How well do first-principles methods describe antifluorite K2PtCl6 (Fm-3m)?

Formation energy. Calculations give -1.265 eV/atom with GGA-PBE, -1.34 eV/atom with MACE-MPA-0 (machine-learned potential), -1.46 eV/atom with r²SCAN, -1.278 eV/atom with GGA-PBEsol, -1.407 eV/atom with PET-OMat-S (machine-learned potential), -1.39 eV/atom with vdW-DF-cx, -1.226 eV/atom with TPSS, -1.412 eV/atom with WC, -1.367 eV/atom with HSEsol, -1.52 eV/atom with r²SCAN+rVV10 and -1.58 eV/atom with LDA. In the lab it is -1259 kJ/mol, or -1.45 eV/atom (formation enthalpy, 298 K), -299.5 kcal/mol, or -1.443 eV/atom (formation enthalpy, 298 K) and -1229.3 kJ/mol, or -1.4156 eV/atom (formation enthalpy, 298 K).

Highest zone-center phonon (calculated without LO-TO splitting). Calculations give 345.3 cm⁻¹ with GGA-PBEsol and 328.1 cm⁻¹ with GGA-PBE. In the lab it is 346 cm⁻¹ (cubic, powder, Raman and INS).

Volume. Calculations give 28.42 Å³/atom with MACE-MPA-0 (machine-learned potential), 28.55 Å³/atom with TPSS, 25.36 Å³/atom with WC, 27.86 Å³/atom with PET-OMat-S (machine-learned potential), 25.44 Å³/atom with GGA-PBEsol, 26.01 Å³/atom with r²SCAN, 23.03 Å³/atom with LDA, 26.18 Å³/atom with PET-MAD-S 1.6 (machine-learned potential), 26.51 Å³/atom with AM05, 25.63 Å³/atom with rev-vdW-DF2, 25.65 Å³/atom with HSEsol, 25.03 Å³/atom with r²SCAN+rVV10, 27.86 Å³/atom with GGA-PBE and 25.66 Å³/atom with vdW-DF-cx. Experiment gives 25.18 Å³/atom (98 K, diffraction), 25.28 Å³/atom (120 K, diffraction) and 25.69 Å³/atom (293 K, diffraction).